First-principles data

According to r2SCAN0, monoclinic RbAuCl4 (C2/c) has a calculated energy gap of 4.23 eV. When RbAuCl4 (C2/c) is measured, the optical gap is 2.37 eV (layered ABX4 type, monoclinic, powder absorption spectroscopy).
At the rev-vdW-DF2 level, cubic CoS2 (Pa-3) shows a lattice constant a of 5.480 angstrom. As measured, CoS2 (Pa-3) has a = 5.535 Å (pyrite, powder XRD).
At the G₀W₀@HSE06 level, cubic NiO (Fm-3m) (cell and ions relaxed in r2SCAN+U) shows a calculated energy gap of 5.00 eV. As measured, it has a band gap of 3.7 eV (rock salt).
At the BEEF-vdW, under hydrostatic pressure level, ilmenite (FeTiO3) shows an incompressibility of 154 GPa. In experiments on it, the bulk modulus is 170 GPa (ilmenite, refined with K' = 8).
At the revPBE level, TbMnO3 (Pnma) (remark: without LO-TO splitting) shows a highest Γ-point phonon frequency of 607 cm⁻¹. Experimentally, it has a highest zone-centre phonon of 612.2 cm⁻¹ (powder, polarized micro-Raman at room temperature).
According to GLLB-SC, CdI2-type PdTe2 (at the r2SCAN+rVV10 geometry) has a calculated energy gap of 0.00 eV. Experiment gives it a band gap of 0 eV (a metal, no gap).
At the BLYP level, rhombohedral Bi2Te3 (R-3m) (remark: it relaxed far from the starting structure; the highest of several in any direction) shows a longitudinal-optical (LO) phonon frequency at the Brillouin zone center of 126 cm⁻¹.
According to revPBE, monoclinic ErCl3 (C2/m) (remark: it relaxed far from the starting structure; 4f levels left out) has a calculated energy gap of 5.42 eV.
According to r2SCAN+rVV10, LiBaF3 (Pm-3m) has an energy of cohesion of 5.15 eV/atom.
According to rVV10, H-phase Ti2CS has an average volume per atom of 12.8 A^3/atom. As measured, it has a volume of 12.49 Å³/atom (diffraction).
According to optB86b-vdW, B2 YAu (Pm-3m) has a heat of formation of -0.91 eV/atom.
According to LC-ωPBE, orthorhombic BaAg2SnS4 (I222) (geometry optimized with r2SCAN) has a calculated energy gap of 6.10 eV. In experiments on it, the band gap is 1.77 eV (powder, UV-Vis-NIR diffuse reflectance).
According to revTPSS, tetragonal LaOBr (P4/nmm) has a lattice constant a of 4.150 angstrom and a unit-cell edge length c of 7.431 angstrom. Measurements on it find a = 4.145, c = 7.359 Å (PbFCl type).
At the SCAN level, AlN (F-43m) shows an average volume per atom of 10.4 A^3/atom. In the lab, AlN (P63mc) shows a volume of 10.43 Å³/atom (diffraction).
According to r2SCAN+D3, alpha-CuSCN has a lattice constant a of 6.519 angstrom, a cell length b of 10.953 angstrom and a unit-cell edge length c of 7.069 angstrom. When it is measured, a = 6.662, b = 10.994, c = 7.224 Å (diffraction, on the paper's own axes).
At the r2SCAN+D4 level, cubic Ba2NiWO6 (Fm-3m) shows a heat of formation of -2.66 eV/atom.